R8 Ge (space group R-3) was studied in PET-MAD-S 1.6 (machine-learned potential), where its minimum optical phonon frequency ω_min at the Γ point (imaginary modes negative) equals 68.80 1/cm.
ordered LiTa0.5Nb0.5O3 (space group C2/m, no. 12) was studied in GGA-PBEsol, where its ρ_calc equals 5.347 g/cm³, its average nearest-neighbor distance equals 1.976 Å, its lattice parameter a equals 5.040 Å, its unit-cell parameter b equals 9.597 Å, its lattice constant c equals 10.09 Å and its cell angle beta (conventional cell) equals 102.4 deg.
GeSi3C3Sn (space group P3m1, no. 156) was studied in PET-OMat-S (machine-learned potential) (remark: doubtful: it includes the strain energy of another functional's geometry), where its ΔEf equals 0.01 eV atom⁻¹.
CaPbTi2O6 (space group P4mm, no. 99) (uniaxial [110] strain of -0.75%) was studied in MACE-MPA-0 (machine-learned potential), where its ΔE vs. the undeformed cell equals 0.263 meV atom⁻¹ and its axial stress under uniaxial loading (tensile positive) equals -0.821 GPa.
Within MACE-MPA-0 (machine-learned potential), FeNiO2 (space group C2/m, no. 12) (remark: doubtful) is found to have an incompressibility of 191 GPa.
Within r²SCAN, fluorite-type PtAl2 (space group Fm-3m, no. 225) is found to have an average volume per atom of 17.2 A^3/atom. When it is measured, the volume is 17.20 Å³/atom (diffraction).
rock-salt InN was studied in GGA-PBE, where its average volume per atom equals 13.0 A^3/atom. Measurements on InN (P63mc) find a volume of 15.39 Å³/atom (diffraction).
NiAs-type CrTe (space group P6_3/mmc, no. 194) ((0001) plane strained biaxially by -1%) was studied in GGA-PBEsol, where its magnetic moment per atom equals 1.68 μB per atom. Experiment gives unstrained CrTe (P63/mmc) a saturation moment per atom of 1.25 μB (0 K).
CoPdGe2Si2 (space group R-3m) was studied in GGA-PBEsol, where its average volume per atom equals 15.0 A^3/atom.
Within DFT-LDA, Cs2HgF4 (space group I4/mmm) (+3% biaxial strain in the (001) plane) is found to have a ΔE vs. the undeformed cell of 6.241 meV atom⁻¹ and an average of the two in-plane principal stresses (tension taken as positive) of 1.524 GPa.
GeZnO2 (space group P4mm, no. 99) was studied in rev-vdW-DF2, where its electron effective mass m* equals 0.73 m_0.
Within rSCAN, a sheet of SnSSe (remark: doubtful) is found to have a valence band maximum below the vacuum level of 6.76 eV.